## orthorhombic Cs2RbAl2AsSe3 (P2_12_12_1)
r2SCAN+rVV10 results
V/N: 33.4 Å³/atom

## KV3O8 (P21/m)
r2SCAN+rVV10 results
V/N: 12.8 Å³/atom

## tetragonal BaLaHf2N4 (P4mm)
DFT-r2SCAN results
V/N: 17.0 Å³/atom

## trigonal CaZn2P2 (P-3m1)
DFT-r2SCAN results
V/N: 19.0 Å³/atom
measured: volume 19.31 Å³/atom (diffraction)